Computed values

formula	space group	case	theory	result	experimental value
NaNbVI6	P4_2/m, No. 84	-	r2SCAN meta-GGA	crystal density 4.73 g cm⁻³; energy relative to the most stable decomposition products 86 meV atom⁻¹; cohesive energy per atom 3.01 eV per atom	-
YNbO4	P2/c, No. 13	-	HSE06 hybrid DFT	calculated energy band gap 5.0 eV	YNbO4 (C2/c): band gap 4.1 eV
Fe2TiAl(311) surface	Fm-3m, No. 225	-	r2SCAN meta-GGA	surface formation energy 2.1 J m-2	-
Ti3VRu4Os4Ge4	P-43m, No. 215	double counting: fixed, bands: r2scan, kelvin: 600	r2SCAN+DMFT at 600 K with a fixed double counting	magnetic-ion share of the DMFT DOS at the gap edge where that share is smaller (0 if gapless or if a wide band sets the gap) 0.00 %	-
NaGaSe2	I4/mcm, No. 140	-	HSE06 hybrid DFT	calculated minimum direct energy gap 2.77 eV; calculated electronic band gap Eg with SOC included 2.58 eV	-
CeTiO4	C2/c, No. 15	-	r2SCAN meta-GGA	ΔHf -3.5 eV per atom	-
columbite MgNb2O6	-	spin-restricted	r2SCAN meta-GGA	ΔHf -3.0 eV per atom	MgNb2O6 (Pbcn): formation enthalpy -2576 kJ/mol (powder, DSC heat of reaction of MgO with Nb2O5)
Au2ZrOSe4	Pm, No. 6	-	r2SCAN+rVV10	magnetic moment per atom 0.0 Bohr magnetons per atom	-
Nb4Tc2O15	C2/c, No. 15	spin-restricted	r2SCAN meta-GGA	average volume per atom 12 Å3/atom	-
HgCd2BeTe4	P-42m, No. 111	-	r2SCAN+rVV10	ΔHf -0.3 eV per atom	-
In2GeS5	Imm2, No. 44	-	r2SCAN+rVV10	average volume per atom 22 Å3/atom	-
Ta4Ge	C2, No. 5	-	r2SCAN meta-GGA	crystal density 15.04 g cm⁻³; energy relative to the most stable decomposition products 89 meV atom⁻¹; density of states at the Fermi energy 0.64 per eV per atom	-
Mg3Ru2In5	Pm, No. 6	-	r2SCAN meta-GGA	ΔHf -0.1 eV per atom	-
Ta2Mn3Co(10-11) surface	R-3m, No. 166	-	r2SCAN meta-GGA	surface formation energy 2.6 J m-2	-
Li5InTe4	P-42m, No. 111	-	r2SCAN+rVV10	crystal density 4.09 g cm⁻³; energy relative to the most stable decomposition products 80 meV atom⁻¹; cohesive energy per atom 3.00 eV per atom	-
α-CF4	C2/c, No. 15	-	G0W0@r2SCAN	calculated direct–fundamental quasiparticle gap difference (G₀W₀, electron–hole interaction neglected) 0.06 eV	-
LaFe4Si2	P4/nmm, No. 129	-	r2SCAN meta-GGA	average volume per atom 15 Å3/atom	-
Y4InN5	I4/m, No. 87	-	r2SCAN meta-GGA	energy relative to the most stable decomposition products 48 meV atom⁻¹	-
Mn2MoO6	Pbcn	-	r2SCAN+U	average volume per atom 11 Å3/atom	-
Na2V6O15	P2_1/m, No. 11	element: Na	r2SCAN+U	average voltage for complete sodium deintercalation 3.57 V	-
MnCoNi3Be2Si	P-4m2	-	r2SCAN meta-GGA	maximum atomic magnetic moment μ_max 3.72 μ_B; volume magnetization μ0M 0.00 T; magnitude of the spin polarisation of the Fermi-level density of states 0.00 %; lowest energy among non-FM spin configurations, referenced to FM -105 meV per magnetic atom	-
MnCu4Sn	F-43m, No. 216	-	r2SCAN meta-GGA	bulk modulus B 126 GPa	-
CdTeO2F2	Cmcm, No. 63	-	HSE06 hybrid DFT	calculated energy band gap 5.0 eV	-
HfAlC	Pmma, No. 51	-	DFT (PBEsol)	average volume per atom 14 Å3/atom	-